PET-OMat-S (machine-learned potential) run on Pb3S2Se [C2/c, #15] finished: cell volume per atom = 28.1 Å^3/atom
PBEsol run on B27 TiSi, under biaxial strain of -0.5% in the (001) plane finished: cell volume per atom = 14.4 Å^3/atom
r2SCAN run on CaTlSbBr2Cl4 [C2] finished: cell volume per atom = 34.1 Å^3/atom
PBEsol run on ScAl2N3 [I-4m2], -1% uniaxial strain along [001] finished: cell volume per atom = 11.6 Å^3/atom
LDA run on lutetium copper silicide (LuCuSi) [P63mc, #186], under biaxial strain of +3% in the (0001) plane finished: cell volume per atom = 16.7 Å^3/atom; vs lab value: unstrained LuCuSi (P63/mmc): volume = 17.33 Å³/atom (diffraction)
r2SCAN run on Ga2SiS [I-42d, #122] finished: cell volume per atom = 21.5 Å^3/atom
WC run on VMoC [P31m] finished: cell volume per atom = 11.5 Å^3/atom
PET-OMat-S (machine-learned potential) run on YAg2Zn2 [I4/mmm], +1.2% biaxial strain in the (110) plane finished: cell volume per atom = 20.0 Å^3/atom